DFT results

rocksalt CrN by B3LYP → unit cell dimension a 4.183 angstrom; vs lab value: a = 4.15 Å (fcc)
LaTi2Al20 (Fd-3m) by r2SCAN → longitudinal sound velocity 7.49 km s⁻¹, speed of sound (shear) 4.57 km s⁻¹, θD 582 K
spinel LiO4Ti2 (Fd-3m) by r2SCAN → local spin moment on Ti 0.20 μB
Co2FeSi (Fm-3m) by HSEsol → E_form -0.53 eV/atom; vs lab value: formation enthalpy -154 kJ/mol (powder, 298 K, high-temperature direct synthesis calorimetry)
Ni2MnIn (Fm-3m) by optB88-vdW → E_form -0.08 eV/atom; vs lab value: formation enthalpy -98 kJ/mol, or -0.254 eV per atom (give or take 0.021, by direct reaction calorimetry)
B33 PdZr by BEEF-vdW → E_form -0.60 eV/atom; vs lab value: PdZr (Cm): formation enthalpy -122.6 kJ/mol (high-temperature mixing calorimetry at 1400 K)
AlO8Te2V (P2_1/c) by r2SCAN → cohesive energy 4.92 eV/atom
orthorhombic AlO3Sm by SCAN → V/N 10.4 Å³ per atom; vs lab value: volume 10.46 Å³/atom (diffraction)